Calculated properties

According to PET-OMAD-S (machine-learned potential), B1 InN has a cell volume per atom of 12.6 Å^3/atom. Experimentally, InN (P63mc) has a volume of 15.39 Å³/atom (diffraction).
According to PBE0-1/3, FMgO in #12 has a cell volume per atom of 9.7 Å^3/atom.
At the B1WC level, ordered AuGa₀.₅Al₀.₅Se₂ in #121 shows a cell volume per atom of 23.8 Å^3/atom.
According to SOGGA11, GaIn₂PSb₂ in #115 has a cell volume per atom of 30.2 Å^3/atom.
At the r²SCAN level, Hf₂N in #136 shows a cell volume per atom of 15.4 Å^3/atom.
At the BEEF-vdW level, Si₆Ta₂Ti in #21 shows a cell volume per atom of 14.4 Å^3/atom.
At the PBEsol level, Mg₂O₆SrTe in #148 shows a cell volume per atom of 12.7 Å^3/atom.
According to HSE06, La2CoSi in R3m has a cell volume per atom of 28.9 Å^3/atom.
At the SevenNet-l3i5 (machine-learned potential) level, delta′-NNb (uniaxially strained by +1.6% along [0001]) shows a cell volume per atom of 11.0 Å^3/atom. As measured, unstrained NNb (P63/mmc) has a volume of 10.55 Å³/atom (diffraction).
At the LDA level, AlMo₃ in #63 shows a cell volume per atom of 14.9 Å^3/atom.
At the HSE06 level, GeSc₃Zn₂ in #164 shows a cell volume per atom of 18.6 Å^3/atom.
At the HISS level, ordered In₀.₂₅Al₀.₇₅Sb in #8 shows a cell volume per atom of 30.3 Å^3/atom.
At the r²SCAN+D3(BJ) level, ordered Ga₀.₇₅Al₀.₂₅As in #156 shows a cell volume per atom of 22.6 Å^3/atom.
According to r²SCAN+D3(BJ), PtS2Cl2 in C2/m has a cell volume per atom of 20.7 Å^3/atom.
At the PET-MAD-S 1.6+D3(BJ) (machine-learned potential) level, I₂Mg in #166 shows a cell volume per atom of 33.9 Å^3/atom. In experiments on I2Mg (P-3m1), the volume is 34.18 Å³/atom (150 K, diffraction).
At the PBEsol level, InN₃Sc₂ in #164 (-3.6% equibiaxial strain in (0001)) shows a cell volume per atom of 11.0 Å^3/atom.
According to HSE06, IrPtTi₄ in #123 has a cell volume per atom of 15.4 Å^3/atom.
According to LDA, CuLaSr₂ in #99 has a cell volume per atom of 33.1 Å^3/atom.
According to HSE06, ordered Ga₀.₇₅Al₀.₂₅P₀.₅Sb₀.₅ in #156 (uniaxially strained by -1% along [112̄0]) has a cell volume per atom of 24.5 Å^3/atom.
At the PET-OMAD-S (machine-learned potential) level, ordered Mg₀.₂₅Cd₀.₇₅S₀.₅Te₀.₅ in #42 shows a cell volume per atom of 28.7 Å^3/atom.
At the r²SCAN level, CGa₂Mn₂Y in #123 (uniaxially strained by -2% along [100]) shows a cell volume per atom of 14.8 Å^3/atom.
At the PBEsol level, ordered PbS₀.₈Te₀.₂ in #166 (+2% equibiaxial strain in (112̄0)) shows a cell volume per atom of 27.8 Å^3/atom.
According to MACE-MPA-0 (machine-learned potential), AlMg₂NaS₄ in #121 has a cell volume per atom of 23.0 Å^3/atom.
According to N12, BeCdO₂ in #31 has a cell volume per atom of 10.1 Å^3/atom.